{"formula": "GaAlO3", "sg": "No. 4", "case": "uniaxial strain ∥ [100]: +1.5%", "xc": "DFT (PBEsol)", "remark": "doubtful", "hole mass (harmonic mean over directions) [m_e]": 4.029}
{"formula": "CuAuSn8", "sg": "No. 21", "xc": "SevenNet-0 (machine-learned potential)", "remark": "without LO-TO splitting", "highest zone-center phonon frequency [cm⁻¹]": 131}
{"formula": "Ga3PAsSb", "sg": "No. 44", "xc": "DFT (PBE)", "remark": "doubtful: it includes the strain energy of another functional's geometry", "formation energy [eV per atom]": -0.24}
{"formula": "MoSn2Se6", "sg": "No. 148", "xc": "DFT-LDA", "formation energy [eV per atom]": -0.37}
{"formula": "WAg", "sg": "No. 67", "xc": "DFT (PBEsol)", "formation energy [eV per atom]": 0.32}
{"formula": "beta-Si3N4", "sg": "No. 176", "case": "uniaxial strain ∥ [1-100]: -3%", "xc": "PBEsol+D3(BJ)", "computed band gap [eV]": 4.04, "measured": "unstrained Si3N4 (Fd-3m): band gap = 4.85 eV (powder, soft X-ray emission and absorption)"}
{"formula": "Nb6CN2", "sg": "No. 163", "xc": "DFT-LDA", "remark": "doubtful: it includes the strain energy of another functional's geometry", "energy relative to the P312 order [meV/atom]": 0.128}
{"formula": "NaLaTi2O6", "sg": "I-42m", "xc": "DFT-LDA", "remark": "doubtful: it includes the strain energy of another functional's geometry", "formation energy [eV per atom]": -3.37}
{"formula": "SiGeC2", "sg": "No. 187", "case": "(10-10) biaxial strain, ε∥ = -2.25%, ε⊥ = 0", "xc": "GFN1-xTB (tight binding)", "remark": "without LO-TO splitting", "highest zone-center phonon frequency [cm⁻¹]": 943}
{"formula": "Ga2TeSe", "sg": "No. 156", "xc": "DFT-LDA", "formation energy [eV per atom]": -0.39}
{"formula": "TaTiCo6Al4", "sg": "Pmm2", "xc": "DFT (PBE)", "lattice constant a [Å]": 2.948, "lattice constant b [Å]": 5.821, "lattice constant c [Å]": 8.739, "density [g/cm³]": 7.645, "mean distance to the nearest neighbour [Å]": 2.521, "shortest distance from Ta to its first shell of neighbours [Å]": 2.533}
{"formula": "NbWMo2S8", "sg": "Pmm2", "case": "+1.5% shear strain between [100] and [001]", "xc": "rev-vdW-DF2", "computed band gap [eV]": 0.00}